Computed values

At the SOGGA11 level, delafossite CuGaO2 [R-3m] (+3.38% shear strain between [1-100] and [0001]) (remark: doubtful) shows a hole effective mass (harmonic mean over directions) of 1.030 m_e.

According to OFR2, NaO₄U [R-3m] (biaxially strained by +2.4% in the (0001) plane) has an atomic volume of 13 Å³ per atom. Experimentally, unstrained NaO4U (R-3m) has a volume of 13.28 Å³/atom (diffraction).

According to PBEsol, AsGa₂InNP [Pm] has an E_f of -0.2 eV/atom.

At the MACE-MPA-0 (machine-learned potential) level, Bi₂O₆PtSn [R3] shows a lowest zone-centre optic mode frequency (negative when imaginary) of -65.48 cm^-1.

According to HSE12, Nb3Ag [P4/nmm] has a calculated band gap of 0.0 eV. As measured, Nb3Ag (phase not stated) has a band gap of 0 eV (a metal, no gap).

According to PBEsol, Cu₃PTe₄ [I-42m] has an atomic volume of 25 Å³ per atom.

According to HSE06, Co₂Ir₂Mo₃Ta [Fmm2] has an atomic volume of 14 Å³ per atom.

According to rSCAN, Y2CoCu [P4/mmm] (remark: not the ground state) has a magnetization M of 0.2 Bohr magnetons per atom.

At the r2SCAN level, Mg₂Se₅TeZn₄ [Cm] (biaxially strained by +1% in the (100) plane) shows a hole effective mass (harmonic mean over directions) of 0.384 m_e, an elastic strain energy of 1.557 meV per atom and an average of the two in-plane principal stresses (tension taken as positive) of 1.069 GPa.

At the HSE06 level, LaIr2SnSi [I4mm] shows a lowest zone-centre optic mode frequency (negative when imaginary) of 111.6 cm^-1.

At the PBEsol level, ordered Rb₀.₅K₀.₅Br₀.₅I₀.₅ [P4/mmm] (biaxially strained by -1.6% in the (110) plane) shows an a of 4.862 Å, a c lattice constant of 6.922 Å, a density of 3.363 g cm⁻³, an average nearest-neighbor distance of 3.404 Å, a shortest K–neighbor distance in the first coordination shell of 3.404 Å and a first-shell K bond distance (max.) of 3.472 Å.

At the r2SCAN level, V4Ru8Ga3Si [Pmmm] (-3% uniaxial strain along [010], other dimensions held) shows a density of states N(E) averaged over approximately EF ± 0.4 eV of 0.477 states/eV per atom, an elastic strain energy of 17.57 meV per atom and a uniaxial stress (tension positive) of -14.48 GPa.